Computed values

HSE06+D3 gives rhombohedral Sb2Te2S in R-3m a cell volume per atom of 27.6 Å³/atom.

DFT-r2SCAN gives Ca7HgTa32O88 in P312 a cell volume per atom of 12.9 Å³/atom.

DFT-r2SCAN gives triclinic CuIn8(PF6)7F6 in P1 a cell volume per atom of 15.8 Å³/atom.

DFT-r2SCAN gives Y3Au4Al7 in C2/m a cell volume per atom of 19.0 Å³/atom.

r2SCAN+rVV10 predicts that Sc3Te in Cmcm has a cell volume per atom of 23.5 Å³/atom.

DFT-r2SCAN predicts that Mg2Cu3Zn in R-3m has a cell volume per atom of 14.4 Å³/atom.

DFT-r2SCAN gives hexagonal tungsten iridium boride (WIrB4) in P-6m2 a cell volume per atom of 9.4 Å³/atom.

DFT-r2SCAN gives tetragonal Mg-Hg-Sn compound Mg4Hg3Sn in P4/mmm a cell volume per atom of 21.3 Å³/atom.

When NaInTe2 (I4/mcm) is measured, the volume is 31.53 Å³/atom (diffraction). r2SCAN+rVV10 predicts that orthorhombic sodium indium telluride (NaInTe2) in Ibam (no spin) has a cell volume per atom of 30.9 Å³/atom.

Experimentally, Ho2O2Se (P-3m1) has a volume of 16.98 Å³/atom (diffraction). r2SCAN+rVV10 predicts that Ho2O2Se in P-3m1 has a cell volume per atom of 16.7 Å³/atom.

DFT-PBEsol gives tetragonal titanium silicide (Ti5Si4) in P41212 a cell volume per atom of 14.8 Å³/atom.

r2SCAN+rVV10 gives tetragonal silver indium aluminum selenide (Ag2InAlSe4) in I-4 a cell volume per atom of 25.9 Å³/atom.

In the lab, NaSmGeO4 (Pna21) shows a volume of 14.31 Å³/atom (diffraction). DFT-r2SCAN predicts that orthorhombic NaSmGeO4 in Pnma has a cell volume per atom of 14.5 Å³/atom.

DFT-r2SCAN gives monoclinic Lu31SbO32(O2)16 in Cm a cell volume per atom of 12.2 Å³/atom.

r2SCAN+rVV10 gives monoclinic NbSiTe6 in C2/m a cell volume per atom of 28.7 Å³/atom.

r2SCAN+rVV10 predicts that monoclinic lanthanum copper oxide (La4CuO7) in C2/m has a cell volume per atom of 15.0 Å³/atom.

DFT-r2SCAN predicts that cubic tantalum cobalt aluminum carbide (Ta3CoAl2C) in Fd-3m has a cell volume per atom of 13.7 Å³/atom.

r2SCAN+rVV10 predicts that monoclinic tantalum rhenium oxide (TaReO6) in P21/m has a cell volume per atom of 12.7 Å³/atom.

r2SCAN+rVV10 predicts that BaTa2O6 in P-31m has a cell volume per atom of 15.4 Å³/atom.

DFT-r2SCAN predicts that tetragonal calcium platinum zinc phosphide (Ca2Pt7ZnP3) in I-4m2 has a cell volume per atom of 16.6 Å³/atom.

HSEsol predicts that InGa3As4 in P-43m has a cell volume per atom of 23.6 Å³/atom.

DFT-r2SCAN predicts that Y17Zr6TiO36 in P1 has a cell volume per atom of 14.3 Å³/atom.

r2SCAN+rVV10 gives orthorhombic silver gallium selenide (AgGa5Se8) in Amm2 a cell volume per atom of 24.3 Å³/atom.

DFT-r2SCAN gives tetragonal Cu9SbAs2S12 in I-42m a cell volume per atom of 18.5 Å³/atom.

DFT-r2SCAN gives monoclinic Hf6P2N in C2/m a cell volume per atom of 17.0 Å³/atom.

DFT-r2SCAN predicts that Cu2HgGeSe2S2 in C2 has a cell volume per atom of 21.5 Å³/atom.

DFT-r2SCAN predicts that Na3LaTa4O12F2 in R-3m has a cell volume per atom of 13.0 Å³/atom.

DFT-r2SCAN gives tetragonal terbium selenide (TbSe2) in P4/nmm a cell volume per atom of 23.0 Å³/atom.

revTPSS gives cubic nickel zinc germanide (Ni2Zn3Ge) in Fd-3m a cell volume per atom of 12.8 Å³/atom.

DFT-r2SCAN predicts that Mg6Ni in Cmcm has a cell volume per atom of 19.8 Å³/atom.

DFT-r2SCAN predicts that monoclinic AgGaGe2Se6 in Cc has a cell volume per atom of 27.3 Å³/atom.

DFT-HSE06 predicts that orthorhombic titanium tin oxide (TiSnO4) in Cmmm has a cell volume per atom of 11.2 Å³/atom.